HfPdAl2 (space group P4/mmm) by DFT (r2SCAN) -> electrical resistivity at 300 K 13 μΩ-cm
Mg₃Y₃Zn₂Al (space group P-62m, No. 189) by DFT (r2SCAN) -> DOS near E_F (about ±0.2 eV) 0.496 states/eV per atom
Pd₉AgAu₂ (space group P-3m1, No. 164) by PET-OMat-S (machine-learned potential) -> mean atomic volume 16 Å³/atom
AgCuMgSnTe₄ (space group I-4, No. 82), ε_[001] = -2%, uniaxial by B3PW91 -> calculated E_g^dir 1.112 eV
LaIr₃Rh₂ (space group P6/mmm, No. 191) by DFT (PBEsol) -> wavenumber of the lowest-lying optical phonon at the Brillouin zone centre (negative if imaginary) 43.48 cm⁻¹
PbHg₃S₄ (space group I-42m, No. 121) by DFT (PBEsol) -> direction-averaged optical dielectric constant 8.780, static refractive index n(0) averaged over directions 2.963
gamma-Ni₂SiO₄, -1.6% isotropic strain within the (110) plane by hybrid DFT (HSE06) -> mean atomic volume 9 Å³/atom; vs measured: unstrained Ni2SiO4 (Fd-3m): volume 9.30 Å³/atom (293 K, diffraction)
KAlSe2 (space group I4/mcm) by PET-OMAD-S (machine-learned potential) (remark: without LO-TO splitting) -> maximum zone-center phonon frequency (no LO-TO splitting) 394 cm⁻¹
LaNaOSe (space group P4/nmm, No. 129) by r2SCAN+D3(BJ) -> heat of formation -2.6 eV/atom
LaBi₂ (space group Pnma, No. 62) by DFT (PBEsol) -> crystallographic density D_x 9.993 g/cc, average nearest-neighbor distance ⟨d_NN⟩ 3.294 Å, unit-cell parameter a 6.939 Å, b-axis length 4.812 Å, c-axis length 11.09 Å, average Bi-site bond length (first coordination sphere) 3.302 Å
FeCu₂Ga₄ (space group I4/mmm, No. 139), -2% isotropic strain within the (100) plane by hybrid DFT (HSE06) -> DOS near E_F (about ±0.2 eV) 0.319 states/eV per atom, elastic strain energy 9.074 meV/atom, mean in-plane normal stress in the tension-positive convention -5.395 GPa
Ag₂HgSiSSe₃ (space group Cm, No. 8) by DFT (PBEsol) -> mean atomic volume 24 Å³/atom
NbCo2Cu (space group P4/mmm) by OFR2 -> heat of formation -0.1 eV/atom
InSbO₄ (space group P2₁/c, No. 14) by HSE12s -> calculated energy band gap 3.5 eV
LiInGe₂O₆ (space group R3, No. 146) by DFT (PBEsol) -> bulk modulus B 171 GPa
AgCu₂GaS₄ (space group I-42m, No. 121) by HSE12s -> calculated energy band gap 0.0 eV
WMoRu4Ir2 (space group Amm2) by PET-OMAD-S (machine-learned potential) -> bulk modulus B 318 GPa
CaLaPt₂As₂ (space group P-3m1, No. 164) by DFT (PBEsol) -> elastic stiffness coefficient c33 102.7 GPa, elastic stiffness coefficient c44 34.08 GPa, VRH Poisson's ratio 0.322, polycrystalline longitudinal sound velocity 3.955 km/s, S-wave velocity of the polycrystalline material 2.027 km/s, Debye temperature (elastic) 243.6 K
cubic BaF2 (space group Fm-3m), started as C2/m by AFQMC -> mean atomic volume 20 Å³/atom; vs measured: volume 19.86 Å³/atom (diffraction)
MgPt2In (space group I4/mmm) by SCAN+rVV10 -> heat of formation -0.8 eV/atom
CuAuSn₈ (space group C222, No. 21) by DFT (PBEsol) -> bulk modulus B 62 GPa
TiS₃ (space group Cmcm, No. 63), +1.5% isotropic strain within the (010) plane by HSE06+D3(BJ) -> calculated energy band gap 1.0 eV; vs measured: unstrained TiS3 (P21/m): band gap 1.0 eV
ordered SrGe₀.₅Si₀.₅N₂ (space group I-4, No. 82) by DFT (r2SCAN) -> total (electronic + ionic) dielectric constant 14
Ca₂MnTeO₆ (space group Fm-3m, No. 225) by DFT (r2SCAN) (remark: not the ground state) -> largest on-site spin moment 4.228 Bohr magnetons
ordered Sn₀.₂₅Ge₀.₇₅Se₀.₇₅Te₀.₂₅ (space group Pm, No. 6), -0.8% isotropic strain within the (001) plane by r2SCAN+rVV10 -> first-shell Ge bond distance (max.) 2.764 Å, strain perpendicular to the (001) plane 0.381 %
TiMoSi₂ (space group C2/m, No. 12) by hybrid DFT (HSE06) -> calculated energy band gap 0.0 eV
wolframite-type ZnMoO₄, +3% axial strain along [001] at fixed cross-section by r2SCAN+D3(BJ)-ATM -> elastic strain energy 8.278 meV/atom, axial stress under uniaxial loading (tensile positive) 7.978 GPa
In₂SeCl₄ (space group I4/mmm, No. 139) by DFT (PBEsol) (remark: without LO-TO splitting) -> maximum zone-center phonon frequency (no LO-TO splitting) 259 cm⁻¹
TiTe2 (space group P63mc) by optPBE-vdW -> heat of formation -0.7 eV/atom; vs measured: TiTe2 (P-3m1): formation enthalpy -50.9 kcal/mol
SrThBr₆ (space group R-3, No. 148), +1% isotropic strain within the (0001) plane by DFT (PBEsol) -> total (electronic + ionic) dielectric constant 8
HfRh₂Cu (space group P4/mmm, No. 123) by hybrid DFT (HSE06) -> bulk modulus B 203 GPa
BaIr₂Ni (space group R-3m, No. 166) by DFT-LDA -> DOS near E_F (about ±0.2 eV) 0.796 states/eV per atom, Fermi-surface average of v_F 1.298 10⁵ m/s